DFT results

Ga₃Al₂P₄As(112̄0) [R3m, #160], 3.9 Å film by PBE -> computed direct gap E_g,dir 2.074 eV
tantalum(V) oxide [Cmmm, #65] by PBE0@PBE -> computed direct gap E_g,dir 5.240 eV; vs measured: Ta2O5 (Amm2): band gap = 4.0 eV (powder, diffuse reflectance)
Sn₂GeSeTe₂(112̄0) [P3m1, #156], 8.7 Å film by HSE06 -> computed direct gap E_g,dir 1.175 eV
GeSiO₄(100) [Pmn2₁, #31], 7.0 Å film by HSE06@PBE -> computed direct gap E_g,dir 2.841 eV
HAlO2 [Cmc21], sheet, 2 layers by r²SCAN+rVV10 -> computed direct gap E_g,dir 5.185 eV
Li3Sb [P63/mmc] by PBE+D3 -> computed direct gap E_g,dir 1.917 eV; vs measured: Li3Sb (Fm-3m): smallest direct gap = 3.1 eV (film, optical)
WMo₃S₈ [Pm, #6], free-standing 2D crystal, 1 layer by PBE+D3(BJ) -> computed direct gap E_g,dir 1.791 eV
Na₂CdSnTe₄(100) [I4̄2m, #121], 4.1 Å film by PBEsol -> computed direct gap E_g,dir 1.480 eV
HfSnO4 [Cmmm], (100) surface, 10.2 Å film by MS2 -> computed direct gap E_g,dir 1.509 eV
boron nitride [Fmm2, #42], free-standing 2D crystal, 2 layers by PBE0@PBE -> computed direct gap E_g,dir 6.490 eV; vs measured: BN (hexagonal (layered), P63/mmc): smallest direct gap = 6.42 eV (film, 300 K, photocurrent excitation spectroscopy)
gray tin (elemental tin), (111) surface plane, 3.8 Å film, hydrogen-capped by revPBE+D3(BJ) -> computed direct gap E_g,dir 0.724 eV; vs measured: bulk Sn (Fd-3m): band gap = 0 eV (at an unstated temperature)
SnGeSe₂ [Pmc2₁, #26], free-standing 2D crystal, 1 layer by r²SCAN+rVV10 -> computed direct gap E_g,dir 1.386 eV
cubic boron monophosphide(110), 14.4 Å film by r2SCAN -> computed direct gap E_g,dir 1.641 eV; vs measured: BP (F-43m): smallest direct gap = 4.25 eV (film, photo- and electroreflectance)
zinc-blende SiGe(110), 9.9 Å film, hydrogen-capped by HSE06@PBE -> computed direct gap E_g,dir 1.698 eV
Pb2SSe [P4/nmm], (100) surface, 8.6 Å film by HSE06 -> computed direct gap E_g,dir 1.679 eV; vs measured: bulk PbS0.5Se0.5 (alloy, Fm-3m): band gap = 0.33 eV (300 K)
Zn2PI [R3m], (11-20) surface, 6.0 Å film by PBE -> computed direct gap E_g,dir 2.106 eV
wurtzite mercuric telluride(112̄0), 11.5 Å film by HSE06 -> computed direct gap E_g,dir 1.217 eV; vs measured: bulk HgTe (F-43m): band gap = 0 eV (a semimetal, at an unstated temperature)
SnGe [R-3m], (11-20) surface, 6.6 Å film, hydrogen-capped by r2SCAN -> computed direct gap E_g,dir 1.015 eV
GeSb2SeTe3 [R3m], sheet, 1 layer by HSE06 -> computed direct gap E_g,dir 0.568 eV
K₂PtC₂ [P3̄m1, #164] by HSE06@PBE -> computed direct gap E_g,dir 1.743 eV
hafnium titanate(001) [P2/c, #13], 7.6 Å film by HSEsol -> computed direct gap E_g,dir 3.805 eV
3C-carborundum(110), 9.3 Å film, hydrogen-capped by PBEsol+D3 -> computed direct gap E_g,dir 1.922 eV; vs measured: bulk SiC (3C, F-43m): smallest direct gap = 6.0 eV (298 K)
hexagonal InGaO₃ [P6₃/mmc, #194] by HSE06@PBE -> computed direct gap E_g,dir 3.396 eV; vs measured: InGaO3 (β-Ga2O3 type, C2/m): band gap = 3.3 eV (approximate)
trigonal tellurium by PBE -> computed direct gap E_g,dir 0.182 eV; vs measured: band gap = 0.34 eV (hexagonal)